formula, space group, system, functional, remark, top zone-centre optical mode [1/cm], experiment
hexagonal Co-Cu compound CoCu, #187, -, MACE-MPA-0 (machine-learned potential), without LO-TO splitting, 245, -
cubic Y-Au-Cd compound YAu₂Cd, #225, lattice fixed to that of YAu₂In, MACE-MPA-0 (machine-learned potential), without LO-TO splitting, 122, -
CuAu-ordered Ga2SbAs, P-4m2, -, AM05, without LO-TO splitting, 237, -
trigonal Cd₂HgSeTe₂, #156, -, DFT (PBEsol), without LO-TO splitting, 165, -
cubic Li-Ni-Al compound LiNiAl₂, #225, at 2 GPa, DFT-LDA, without LO-TO splitting, 506, -
orthorhombic gallium niobate (GaNbO₄), #65, +1% equibiaxial strain in (001), DFT (PBE), without LO-TO splitting, 752, -
trigonal Na₃Cl₂I, #164, +0.8% equibiaxial strain in (0001), PET-MAD-S 1.6 (machine-learned potential), without LO-TO splitting, 211, -
rock-salt hafnium nitride, -, lattice fixed to that of HfC, DFT-LDA, without LO-TO splitting, 446, -
orthorhombic ordered In₀.₂₅Ga₀.₇₅P₀.₇₅Sb₀.₂₅, #25, -, PET-OMat-S (machine-learned potential), without LO-TO splitting, 345, -
trigonal TiSnSe (titanium tin selenide), #156, -, MACE-MPA-0 (machine-learned potential), without LO-TO splitting, 234, -
cubic V-Ag compound VAg₃, #221, -, DFT (PBE), without LO-TO splitting, 182, -
CuAu-ordered In₀.₅Ga₀.₅Sb, #115, -, PET-MAD-S 1.6 (machine-learned potential), without LO-TO splitting, 203, -
cubic Pd-Co-Ni compound PdCoNi₂, #216, -, DFT (PBEsol), without LO-TO splitting, 248, -
hexagonal ordered Sn₀.₅Si₀.₅C, #186, -, DFT (PBEsol), without LO-TO splitting, 885, -
L12 MgAg3, Pm-3m, -, optB88-vdW, without LO-TO splitting, 208, -
rhombohedral Ni₂OSe, #166, -, PET-OMat-S (machine-learned potential), without LO-TO splitting, 344, -
BN, F-43m, "+3% uniaxial strain along [111], other dimensions held", DFT (PBEsol), without LO-TO splitting, 1042, "unstrained BN (zinc blende (cubic), F-43m): highest zone-centre phonon = 1056 cm⁻¹ (Raman scattering)"
ω-niobium, #191, -, r2SCAN meta-GGA, without LO-TO splitting, 198, -
rutile tin dioxide, #136, -1% equibiaxial strain in (110), SevenNet-0 (machine-learned potential), without LO-TO splitting, 722, unstrained SnO2 (P42/mnm): highest zone-centre phonon = 781 cm⁻¹ (Raman)
tetragonal thorium oxyselenide (ThOSe), #129, lattice fixed to that of ThOTe, DFT (PBEsol), without LO-TO splitting, 414, -
rhombohedral Al₃V₃As₈ (aluminum vanadium arsenide), #146, -, PET-OMat-S (machine-learned potential), without LO-TO splitting, 346, -
IrCu, R-3m, -, SevenNet-l3i5 (machine-learned potential), without LO-TO splitting, 235, -
thorium brannerite (ThTi₂O₆), -, under uniaxial strain of +2% in the [001] direction, SevenNet-l3i5 (machine-learned potential), without LO-TO splitting, 717, "unstrained ThTi2O6 (brannerite (monoclinic), C2/m): highest zone-centre phonon = 765 cm⁻¹ (ceramic, Raman spectroscopy)"
monoclinic WCrB₈ (tungsten chromium boride), #12, -, PET-OMat-S (machine-learned potential), without LO-TO splitting, 856, -